First-principles data

We ran GGA-PBE on a two-dimensional structure of HfZrTaS6 (+0.75% biaxial strain in its plane) and found that its density of states within about 0.2 eV of the Fermi energy is 0.345 states/eV per atom, its strain energy is 1.161 meV per atom and its mean normal membrane stress (tension positive) is 0.709 N/m.
We ran PBE+D3(BJ) on brucite-type H2CdO2 (-1.5% uniaxial strain along [0001], other dimensions held) (remark: without LO-TO splitting) and found that its maximum zone-center phonon frequency (no LO-TO splitting) is 3683 1/cm. In experiments on unstrained H2CdO2 (P-3m1), the highest zone-centre phonon is 3607 cm⁻¹ (powder, infrared absorption).
When BP in P63/mmc is calculated with DFT-LDA, the computed energy gap is 0.0 eV. Experiment gives BP (F-43m) a band gap of 2.0 eV (298 K).
When a two-dimensional structure of ordered HfS1.5Se0.5 is calculated with PBE+SOC, the ionization energy is 5.8 eV.
When GeSb2S2Te2 in R3m is calculated with rev-vdW-DF2, the atomic volume is 27 Å³ per atom.
When zincblende AlN (+0.8% biaxial strain in the (110) plane) is calculated with GW (G₀W₀@PBE), the computed energy gap is 4.6 eV. When unstrained AlN (zincblende, F-43m) is measured, the band gap is 5.34 eV.
When NaCuGaS3 in Imm2 is calculated with r2SCAN meta-GGA, the density of states within about 0.2 eV of the Fermi energy is 0.404 states/eV per atom.
We ran GGA-PBEsol on ordered Sn0.5Ge0.5 in Imm2 (-2% uniaxial strain along [010]) and found that its computed energy gap is 0.0 eV.